First-principles data

Experimentally, CaTiO3 (Pm-3m) has a = 3.897 Å (cubic perovskite, high-temperature phase, above 1634 K). Experimentally, CaTiO3 (monoclinic) has a density of 4.02 g/cm³.
Task: estimate the r2SCAN result for cubic CaTiO3 [Pm-3m, #221].
Answer: crystal density 3.949 g/cm³, average nearest-neighbour interatomic distance 2.086 Å, lattice parameter along the a axis 3.852 Å and minimum Ti–neighbor distance d_min 1.926 Å

Q: What does PBE give for RuNi5Cu [P-6m2, #187]?
A: The crystal density is 9.349 g/cm³, the average nearest-neighbour interatomic distance is 2.508 Å, the lattice parameter along the a axis is 2.557 Å, the lattice parameter c is 28.73 Å and the average distance from the Ni site to its 12 nearest neighbors is 2.536 Å.

Experimentally, Cr3Si (A15, Pm-3n) has a density of 6.5 g/cm³.
Task: estimate the PBEsol result for Cr3Si [Fm-3m, #225].
Answer: crystal density 6.815 g/cm³, average nearest-neighbour interatomic distance 2.442 Å, lattice parameter along the a axis 5.640 Å and average distance from the Cr site to its 8 nearest neighbors 2.442 Å

Experiment gives PtSi (orthorhombic, Pnma) at ambient pressure a density of 12.4 g/cm³ (298 K).
Q: What does PBEsol give for PtSi [Fm-3m, #225] (at 12 GPa)?
A: The crystal density is 12.57 g/cm³, the average nearest-neighbour interatomic distance is 2.452 Å and the minimum Pt–neighbor distance d_min is 2.452 Å.

In experiments on CoF3 (R-3c), the density is 3.89 g/cm³ (293 K) and a = 5.035, c = 13.223 Å (295 K, time-of-flight neutron powder diffraction).
Task: estimate the r2SCAN result for CoF3 [R-3c, #167].
Answer: crystal density 4.157 g/cm³, average nearest-neighbour interatomic distance 1.905 Å, lattice parameter along the a axis 4.924 Å, lattice parameter c 13.23 Å and average distance from the Co site to its 6 nearest neighbors 1.905 Å

Task: estimate the PBEsol result for RhTe [F-43m, #216].
Answer: crystal density 7.732 g/cm³, average nearest-neighbour interatomic distance 2.524 Å, lattice parameter along the a axis 5.829 Å and minimum Rh–neighbor distance d_min 2.524 Å

Q: What does r2SCAN give for MgPt [Pm-3m, #221]?
A: The crystal density is 11.84 g/cm³, the average nearest-neighbour interatomic distance is 2.714 Å, the lattice parameter along the a axis is 3.134 Å and the minimum Pt–neighbor distance d_min is 2.714 Å.

Task: estimate the PBE result for CaOsO3 [I4/mcm].
Answer: crystal density 7.670 g/cm³, average nearest-neighbour interatomic distance 2.066 Å, lattice parameter along the a axis 5.616 Å, lattice parameter c 7.643 Å and average distance from the Os site to its 6 nearest neighbors 2.015 Å

Q: What does PBE give for Na2P2Te3S3 [Cm, #8]?
A: The crystal density is 3.190 g/cm³, the average nearest-neighbour interatomic distance is 2.418 Å, the lattice parameter along the a axis is 10.78 Å, the b-axis lattice constant is 9.700 Å, the lattice parameter c is 7.025 Å and the β angle of the conventional unit cell is 123.7 °.

Q: What does PBE give for CoAg [Pm-3m, #221]?
A: The crystal density is 9.588 g/cm³, the average nearest-neighbour interatomic distance is 2.657 Å, the lattice parameter along the a axis is 3.068 Å and the minimum Ag–neighbor distance d_min is 2.657 Å.

Q: What does PBE give for CuMgO2 [P4/mmm, #123]?
A: The crystal density is 5.207 g/cm³, the average nearest-neighbour interatomic distance is 2.111 Å, the lattice parameter along the a axis is 3.009 Å, the lattice parameter c is 4.221 Å and the average distance from the Mg site to its 4 nearest neighbors is 2.119 Å.

Q: What does r2SCAN give for TaV2N3 [Cm, #8]?
A: The crystal density is 9.582 g/cm³, the average nearest-neighbour interatomic distance is 2.070 Å, the lattice parameter along the a axis is 7.313 Å, the b-axis lattice constant is 2.828 Å, the lattice parameter c is 5.575 Å and the β angle of the conventional unit cell is 102.5 °.

Task: estimate the PBEsol result for V6PbGe [P-6m2, #187].
Answer: crystal density 8.427 g/cm³, average nearest-neighbour interatomic distance 2.591 Å, lattice parameter along the a axis 5.498 Å, lattice parameter c 4.408 Å and average distance from the Pb site to its 12 nearest neighbors 2.790 Å

Task: estimate the PBE result for HfSi2GeO8 [P2/m, #10].
Answer: crystal density 6.282 g/cm³, average nearest-neighbour interatomic distance 1.844 Å, lattice parameter along the a axis 4.453 Å, b-axis lattice constant 2.888 Å, lattice parameter c 8.950 Å and β angle of the conventional unit cell 90.89 °

Task: estimate the PBE result for CdZnGe2O6 [R3].
Answer: crystal density 6.266 g/cm³, average nearest-neighbour interatomic distance 1.953 Å, lattice parameter along the a axis 5.125 Å and average distance from the Ge site to its 6 nearest neighbors 1.938 Å

Q: What does PBE+D3(BJ) give for SbB7N8 [Cm, #8]?
A: The crystal density is 2.824 g/cm³, the average nearest-neighbour interatomic distance is 1.488 Å, the lattice parameter along the a axis is 16.64 Å, the b-axis lattice constant is 2.559 Å, the lattice parameter c is 8.740 Å and the β angle of the conventional unit cell is 102.0 °.

Q: What does PBEsol give for IrRuNi2Si4 [Pm, #6]?
A: The crystal density is 8.498 g/cm³, the average nearest-neighbour interatomic distance is 2.344 Å, the lattice parameter along the a axis is 5.483 Å, the b-axis lattice constant is 3.000 Å, the lattice parameter c is 6.213 Å and the β angle of the conventional unit cell is 90.55 °.

Q: What does PBE give for CdTaSb2 [P3m1, #156]?
A: The crystal density is 7.169 g/cm³, the average nearest-neighbour interatomic distance is 2.801 Å, the lattice parameter along the a axis is 4.470 Å, the lattice parameter c is 7.187 Å and the average distance from the Ta site to its 4 nearest neighbors is 2.811 Å.

Task: estimate the PBEsol result for AgLuS2 [R-3m, #166].
Answer: crystal density 7.300 g/cm³, average nearest-neighbour interatomic distance 2.690 Å, lattice parameter along the a axis 3.891 Å, lattice parameter c 18.06 Å and average distance from the Ag site to its 6 nearest neighbors 2.734 Å

Q: What does r2SCAN+D3(BJ) give for In3B5N8 [P3m1]?
A: The crystal density is 4.669 g/cm³, the average nearest-neighbour interatomic distance is 1.798 Å, the lattice parameter along the a axis is 2.642 Å, the lattice parameter c is 30.03 Å and the mean first-shell distance ⟨R⟩ for the In site is 2.268 Å.

Q: What does PBEsol give for AgCuAl3 [P3m1, #156]?
A: The crystal density is 5.237 g/cm³, the average nearest-neighbour interatomic distance is 2.504 Å, the lattice parameter along the a axis is 4.219 Å, the lattice parameter c is 5.191 Å and the average distance from the Ag site to its 11 nearest neighbors is 2.730 Å.

Task: estimate the PBE result for InB3Sb4 [R3m].
Answer: crystal density 5.905 g/cm³, average nearest-neighbour interatomic distance 2.373 Å, lattice parameter along the a axis 3.653 Å, lattice parameter c 46.30 Å and average distance from the B site to its 4 nearest neighbors 2.263 Å

Q: What does PBEsol give for Ba3Fe2O5S [P4/mmm, #123]?
A: The crystal density is 5.975 g/cm³, the average nearest-neighbour interatomic distance is 2.278 Å, the lattice parameter along the a axis is 3.919 Å, the lattice parameter c is 11.51 Å and the average distance from the S site to its 22 nearest neighbors is 3.753 Å.

Q: What does PBEsol give for TaCrC2 [R-3m, #166]?
A: The crystal density is 10.94 g/cm³, the average nearest-neighbour interatomic distance is 2.114 Å, the lattice parameter along the a axis is 3.073 Å, the lattice parameter c is 14.31 Å and the average distance from the Cr site to its 6 nearest neighbors is 2.090 Å.

Task: estimate the PBE result for Ga4SbN3 [P-43m, #215].
Answer: crystal density 5.901 g/cm³, average nearest-neighbour interatomic distance 2.131 Å, lattice parameter along the a axis 4.994 Å and average distance from the Sb site to its 4 nearest neighbors 2.443 Å

Q: What does PBE give for PtNi3Ti2Si2 [Pm]?
A: The crystal density is 8.228 g/cm³, the average nearest-neighbour interatomic distance is 2.447 Å, the lattice parameter along the a axis is 4.754 Å, the b-axis lattice constant is 4.055 Å, the lattice parameter c is 5.507 Å and the β angle of the conventional unit cell is 96.06 °.

Task: estimate the PBE result for BaCa4Si3 [P4/mmm, #123].
Answer: crystal density 2.623 g/cm³, average nearest-neighbour interatomic distance 2.991 Å, lattice parameter along the a axis 5.018 Å, lattice parameter c 9.603 Å and average distance from the Ca site to its 11 nearest neighbors 3.450 Å

Q: What does PBEsol give for NaAgCl2 [P-3m1, #164]?
A: The crystal density is 3.990 g/cm³, the average nearest-neighbour interatomic distance is 2.754 Å, the lattice parameter along the a axis is 3.934 Å and the lattice parameter c is 18.80 Å.

Task: estimate the rev-vdW-DF2 result for Sn2ZnSe3 [I4/mmm, #139].
Answer: crystal density 5.927 g/cm³, average nearest-neighbour interatomic distance 2.655 Å, lattice parameter along the a axis 4.195 Å, lattice parameter c 17.19 Å and average distance from the Sn site to its 6 nearest neighbors 2.993 Å

Q: What does PBEsol give for Ba2CuB6O12 [R-3]?
A: The crystal density is 4.188 g/cm³, the average nearest-neighbour interatomic distance is 1.520 Å, the lattice parameter along the a axis is 7.044 Å, the lattice parameter c is 16.47 Å and the average distance from the Cu site to its 6 nearest neighbors is 2.122 Å.

Experimentally, LiIn (Fd-3m) has a density of 5.158 g/cm³ (single crystal, 293 K).
Task: estimate the PBE result for LiIn [Pm-3m, #221].
Answer: crystal density 5.161 g/cm³, average nearest-neighbour interatomic distance 2.941 Å, lattice parameter along the a axis 3.396 Å and average distance from the In site to its 8 nearest neighbors 2.941 Å

Q: What does PBE give for Cs3Cl2I [P-6m2, #187]?
A: The crystal density is 3.365 g/cm³, the average nearest-neighbour interatomic distance is 3.625 Å, the lattice parameter along the a axis is 5.002 Å, the lattice parameter c is 13.59 Å and the mean first-shell distance ⟨R⟩ for the Cs site is 3.732 Å.